Simulation summary

1. SnGeSc4Te8 (C222, #21): PET-OMAD-S (machine-learned potential) volume per atom 29 Å³ per atom
2. MgSc7 (P-6m2, #187), (0001) in-plane biaxial strain of -2.4%: DFT (LDA) volume per atom 22 Å³ per atom
3. Ge (Ia-3), at 8 GPa: CHGNet 0.3.0 (machine-learned potential) volume per atom 19 Å³ per atom; vs lab value: Ge (Fd-3m) at ambient pressure: volume = 22.63 Å³/atom (diffraction)
4. Si2CGe (P3m1, #156), -2.4% uniaxial strain parallel to [0001]: DFT (LDA) volume per atom 14 Å³ per atom
5. CaPtGa (Pnma, #62), +1% uniaxial strain parallel to [100]: PET-OMat-S (machine-learned potential) volume per atom 20 Å³ per atom; vs lab value: unstrained CaPtGa (Pnma): volume = 20.14 Å³/atom (diffraction)
6. MgCdZnO3 (P3m1, #156): DFT-r2SCAN volume per atom 11 Å³ per atom
7. LaBiFe2O6 (R3, #146), (0001) in-plane biaxial strain of +1%: DFT-PBE volume per atom 13 Å³ per atom
8. Ca2MnZnO6 (P4/mmm): DFT-PBEsol volume per atom 11 Å³ per atom
9. TaSbO5 (P1, #1), P1-type order, 67% pairs of dissimilar atoms: DFT-PBEsol volume per atom 14 Å³ per atom
10. wurtzite GaAs: GFN1-xTB (tight binding) volume per atom 24 Å³ per atom; vs lab value: GaAs (F-43m): volume = 22.59 Å³/atom (diffraction)
11. Al2Mo (Fm-3m, #225): DFT-PBEsol volume per atom 18 Å³ per atom
12. TiS2 (P-3m1): GFN1-xTB (tight binding) (remark: doubtful: it relaxed to a cell whose proportions differ from the given one's by over 8%) volume per atom 17 Å³ per atom; vs lab value: volume = 18.96 Å³/atom (diffraction)
13. AuAg7InGa (Pm): MACE-MPA-0 (machine-learned potential) volume per atom 19 Å³ per atom
14. In2GaAlO6 (Cm, #8): DFT-PBEsol volume per atom 11 Å³ per atom
15. Cu3NbSe3S (R3m, #160), (11-20) in-plane biaxial strain of +1%: DFT-PBE volume per atom 23 Å³ per atom
16. InAlO3 (Pm-3m, #221): DFT-PBEsol volume per atom 10 Å³ per atom
17. ordered Hf0.25Zr0.75O2 (Amm2, #38): PET-MAD-S 1.6+D3(BJ) (machine-learned potential) volume per atom 11 Å³ per atom
18. Li2S (Fm-3m, #225): DFT (LDA) volume per atom 14 Å³ per atom; vs lab value: volume = 15.62 Å³/atom (diffraction)
19. Mg3Fe2Ga (Fd-3m, #227): DFT-PBE volume per atom 17 Å³ per atom
20. ordered Ge0.6Si0.4 (R-3m, #166): DFT-PBEsol volume per atom 22 Å³ per atom
21. SnGeC14 (P-4m2), -1% biaxial strain in the (001) plane: DFT-r2SCAN volume per atom 8 Å³ per atom
22. rock-salt TaC (Fm-3m): DFT-PBEsol volume per atom 11 Å³ per atom; vs lab value: volume = 11.04 Å³/atom (diffraction)
23. LaBiGa2O6 (P4/mmm, #123), at 6 gigapascals: PET-OMat-S (machine-learned potential) volume per atom 12 Å³ per atom
24. BiI (P6_3/mmc, #194): PBE+D3(BJ) volume per atom 46 Å³ per atom; vs lab value: BiI (C2/m): volume = 39.31 Å³/atom (diffraction)